Calculated properties

formula	symmetry	case	theory	remark	result	observed
Ba2Fe4S3Se3	Amm2	+1.5% shear strain between [010] and [001]	DFT-PBEsol	doubtful	mean nearest-neighbor separation 2.361 Å; shortest S nearest-neighbour distance 2.144 Å; first-shell S bond distance (max.) 2.153 Å	-
WMoS3Se	P3m1	+1.6% biaxial strain in the (0001) plane	PBE+D3(BJ)	-	volume 18.4 A^3/atom	-
Zr₃Sn	Fm-3m	-	DFT-PBEsol	-	computed bandgap energy 0.00 eV	Zr3Sn (A15, Pm-3n): band gap 0 eV (a metal, no gap)
vanadium nitride	P6₃/mmc	-	DFT (LDA)	-	volume 8.2 A^3/atom	VN (Fm-3m): volume 8.79 Å³/atom (diffraction)
cubic perovskite strontium stannate	-	-	DFT-r2SCAN	-	G_Hill 102.5 GPa; E_VRH 256.2 GPa; second-order elastic constant C11 327.1 GPa; second-order elastic constant C12 92.45 GPa; second-order elastic constant C44 93.70 GPa	-
Sr₅As₃H	P6₃/mcm	-	DFT-PBEsol	-	mh* (harmonic average over directions) 0.201 m₀	-
HfZn₂Ga	P4/mmm	-	DFT-PBEsol	-	Debye characteristic temperature from elastic data 360.2 K	-
PtAgCuAl	Pmmm	-	DFT-PBE	-	first-shell Cu bond distance (max.) 2.858 Å	-
PbCdSn₂S₄	C2/m	-	DFT-PBEsol	doubtful: the gap is so narrow that the bands may be inverted	mh* (harmonic average over directions) 0.214 m₀	-
matlockite-type lanthanum oxyiodide	-	-	PBEsol+SOC	doubtful: it relaxed to a cell whose proportions differ from the given one's by over 8%	second-order elastic constant C44 9.05 GPa; ν (Hill average) 0.191	-
NiCoPt₆	P4mm	-	DFT-PBE	not the ground state	average DOS within approximately ±0.4 eV of the Fermi level 1.425 states/eV per atom; maximum site-projected spin moment 2.001 μB	-
YScTa₂O₈	P2	+1.5% biaxial strain in the (001) plane, other dimensions held	GW (G₀W₀@PBE)	-	computed lowest direct bandgap 5.891 eV	-
FeCoNi₂B₂	Fmm2	-	DFT-PBE	-	E_form -0.24 eV per atom	-
trigonal tellurium	P3₁21	+0.5% biaxial strain in the (0001) plane	PET-MAD-S 1.6 (machine-learned potential)	-	energy relative to the unstrained structure 0.095 meV per atom; average in-plane stress (σxx + σyy)/2 (tensile > 0) 0.083 GPa	-
Al₂GaN₃	Cm	-	DFT (LDA)	-	computed bandgap energy 3.38 eV	Al2GaN3 (alloy, P63mc): band gap 4.87 eV (film, optical transmittance and reflectance)
PdPb₂	I4/mcm	+3% uniaxial strain along [001]	PET-OMat-S (machine-learned potential)	-	volume 24.8 A^3/atom	unstrained PdPb2 (I4/mcm): volume 22.95 Å³/atom (diffraction)
Zr4VC5	R-3m	-	PET-MAD-S 1.6 (machine-learned potential)	-	G_Hill 159.3 GPa; E_VRH 383.9 GPa; second-order elastic constant C11 423.5 GPa; second-order elastic constant C12 120.7 GPa; second-order elastic constant C13 110.5 GPa; second-order elastic constant C33 423.1 GPa	-
HfVO₄	I-4m2	started as I-4m2	DFT (LDA)	-	magnetic moment 0.16 Bohr magnetons per atom	-
B20 PtAl	-	at 3 GPa	EAM (force field)	-	volume 15.0 A^3/atom	-
Ba2SbTaO6	P4/mmm	-	MACE-MPA-0 (machine-learned potential)	-	bulk elastic modulus 111 GPa	-
Cd5HgS6	P3m1	+1.12% shear strain between [0001] and [11-20]	Stillinger-Weber (force field)	-	energy relative to the unstrained structure 0.346 meV per atom; τ_shear 0.400 GPa	-
lithium tantalate	Pnma	-	MACE-MPA-0+D3(BJ) (machine-learned potential)	-	ΔE relative to R3c 108.1 meV per atom	-
SnMoS2Se2	P2/m	-	LDA (VWN)	-	average DOS within approximately ±0.2 eV of the Fermi level 0.573 states/eV per atom	-
BaLa₃Cr₄O₁₂	Pm	-	DFT-r2SCAN	-	magnetic moment 0.00 Bohr magnetons per atom	-